Computed values

We ran vdW-DF-C09 on Se substituting for P (site 2 of 3) in In7P3As3Sb [Imm2] (1 in 6) (remark: doubtful: it includes the strain energy of another functional's geometry) and found that its ΔE_sub is -0.06 eV. When an Ag-for-Mg substitution (Ag_{Mg}) in calcium titanate-type magnesium aluminum oxide (sublattice concentration 1/10) is calculated with r²SCAN+D3(BJ)-ATM, the net magnetic moment of the simulation cell (spin only) is 1 μB and the maximum site-projected spin moment is 0.454 μB. We ran r2SCAN on the (1 1 0) surface plane of FeCo₄Al₅ [P4/mmm, tetragonal] (8.0 Å thick) and found that its DOS within ~0.2 eV of EF is 0.397 states/eV per atom, its spin polarization near the Fermi level is -2.16 % and its maximum site-projected spin moment is 2.644 μB. When Pt₂Sn₃ [P6₃/mmc, hexagonal] is calculated with v2-sregTM, the DOS within ~0.4 eV of EF is 0.324 states/eV per atom. When the (0 1 0) surface plane of Mg₂Y₃Au₃Zn [Amm2, orthorhombic] (19.5 Å thick) is calculated with optB88-vdW, the electron work function is 2.89 eV. We ran MACE-MPA-0 (machine-learned potential) on Nb₈NiPt₃ [C2/m, monoclinic] and found that its transverse sound velocity vt of the polycrystalline aggregate is 2.055 km s⁻¹ and its Debye temperature ΘD from the average sound velocity is 269.9 K. When Ta2Ru5Rh [Amm2] is calculated with rVV10, the ΔHf is -0.25 eV per atom. We ran r²SCAN+SOC on Ir substituting for Al in AlB2 [P6/mmm] (1 in 24) (remark: doubtful) and found that its ΔE_sub is 0.95 eV. When the (0 1 0) surface plane of InAl₂N₃ [Imm2, orthorhombic] (14.6 Å thick) is calculated with r2SCAN, the calculated Eg (direct) is 2.014 eV. We ran HSE06 on a H-for-O substitution (H_{O}) (1-fold site) in Sn₃PO₄F₃ [P1, triclinic] (sublattice concentration 1/12) and found that its calculated widest band gap in the vicinity of the Fermi level is 2.744 eV, its calculated E_LUMO − E_HOMO is 1.030 eV, its net magnetic moment of the simulation cell (spin only) is 1 μB and its maximum site-projected spin moment is 0.054 μB. In experiments on Sn3PO4F3 (R3), the optical gap is 4.31 eV (at room temperature, by diffuse reflectance, on a powder). When Al₂Ga₂PSb₃ [Amm2, orthorhombic] is calculated with PBEsol, the ΔHf is -0.15 eV per atom. We ran r2SCAN on a Br-for-B substitution (Br_{B}) in hexagonal niobium diboride (dopant: Br, 12.5%) and found that its DOS within ~0.4 eV of EF is 0.388 states/eV per atom. We ran r2SCAN on the (1 0 0) surface plane of CaZrIr₂Al [I-4m2, tetragonal] (4.2 Å thick) (remark: doubtful) and found that its DOS within ~0.2 eV of EF is 0.652 states/eV per atom. When the (0 1 0) surface plane of Ti₁₃Ni₂ [P-1, triclinic] (12.8 Å thick) is calculated with r2SCAN, the DOS within ~0.2 eV of EF is 1.143 states/eV per atom. We ran LDA on a Hf-for-Zr substitution (Hf_{Zr}) (site 2 of 3) in Zr₂S₃ [R-3, rhombohedral] (sublattice concentration 1/16) (remark: doubtful: it includes the strain energy of another functional's geometry) and found that its ΔE_sub is 0.15 eV. When a neutral Al-site vacancy (V_{Al}) (site 1 of 2) in YInAl₂N₄ [I-4, tetragonal] (40-atom supercell, referenced to the pure elements) is calculated with PBEsol, the defect formation enthalpy ΔHf is 9.20 eV. We ran PBEsol on the (0 1 0) surface plane of MgLa₂RhO₆ [P2₁/c, monoclinic] (8.4 Å thick) and found that its magnetic moment per atom is 0.10 μB/atom. We ran r2SCAN on Zn2Si33C35 [R3] (far pair) (remark: doubtful: the moment doesn't fit the electron count, so bands are partly filled on this k-mesh) and found that its net magnetic moment of the simulation cell (spin only) is 3.853 μB and its maximum site-projected spin moment is 0.235 μB. When a Te-for-S substitution (Te_{S}) in Y₅Se₅S₂ [C2/m, monoclinic] (sublattice concentration 1/6) is calculated with PET-OMat-S (machine-learned potential), the ΔE_sub is 1.52 eV. When the (1 1 0) surface plane of Ba₂Mg₃Pt₂ [C2/m, monoclinic] (12.0 Å thick) is calculated with PBEsol, the electron work function is 2.46 eV. We ran PBEsol on Pb substituting for Nb in HfNb2Mo [P4/mmm] (1 in 16) and found that its DOS within ~0.4 eV of EF is 1.093 states/eV per atom. When Ti₂Fe₂CoIrIn₂ [P-4m2, tetragonal] is calculated with LDA (remark: doubtful: it includes the strain energy of another functional's geometry), the excess enthalpy over a mechanical mixture of F-43m TiFeIrIn and F-43m TiFeCoIn is 3.188 meV per atom. We ran PBEsol on the (010) surface of Ag2ZnSiS4 [Pmn21] (13.8 Å film) and found that its electron affinity (EA) is 3.71 eV. We ran HSE06 on BaTiBi₃ [P6₃/mmc, hexagonal] and found that its DOS within ~0.4 eV of EF is 0.484 states/eV per atom. We ran LDA on Cu₄InSn₂Bi [Pmm2, orthorhombic] (remark: doubtful: it includes the strain energy of another functional's geometry) and found that its ΔHf is 0.00 eV per atom. When the (1 0 0) surface plane of MgAg₂SiTe₄ [I-42m, tetragonal] (12.6 Å thick) is calculated with HSE06, the calculated band gap is 1.39 eV. When potassium manganese chloride [I4/mcm, tetragonal] is calculated with LDA, the calculated widest band gap in the vicinity of the Fermi level is 2.080 eV and the calculated E_LUMO − E_HOMO is 2.080 eV. We ran MS1 on NbMo2Pt [Ama2] and found that its DOS within ~0.2 eV of EF is 1.112 states/eV per atom. We ran r²SCAN+SOC on a neutral Zn-site vacancy (V_{Zn}) (site 1 of 3) in Ba₂Zn₄InGe₃ [P-4m2, tetragonal] (30 atoms per supercell) and found that its DOS within ~0.4 eV of EF is 0.314 states/eV per atom. When BaSrSi [Pnma, orthorhombic] is calculated with HISS+SOC, the calculated Eg (direct) is 0.498 eV and the mh* (harmonic average over directions) is 0.245 m₀. When an Au-for-Pd substitution (Au_{Pd}) in PtPd₂In [P4/mmm, tetragonal] (dopant: Au, 25%) is calculated with rSCAN, the DOS within ~0.4 eV of EF is 0.524 states/eV per atom. When ScPd₂Cu [I4/mmm, tetragonal] is calculated with PBEsol, the bulk modulus is 154 GPa.